Calculated properties

Within r²SCAN, w-AlN ((0001) biaxial strain, ε = +1%) is found to have an effective mass of electrons of 0.31 m₀. Within GGA-PBE, LiInSe2 (R-3m) is found to have a C33 of 62.56 GPa, a C44 of 24.23 GPa, a ν_VRH of 0.216, a polycrystalline longitudinal sound velocity of 3.929 km s⁻¹, a polycrystalline shear wave velocity of 2.365 km s⁻¹ and an elastic Debye temperature θ_D of 276.2 K. Experiment gives LiInSe2 (Pna21) a Debye temperature of 265 K (calorimetric, adiabatic microcalorimetry from 2 K). Within revPBE, tetragonal CsO2 (I4/mmm) is found to have an atomic volume of 25.7 Å3/atom. Experiment gives CsO2 (I4/mmm) a volume of 24.55 Å³/atom (diffraction). SrGaGeH (P3m1) was studied in GGA-PBEsol, where its calculated E_g (direct) equals 0.400 eV.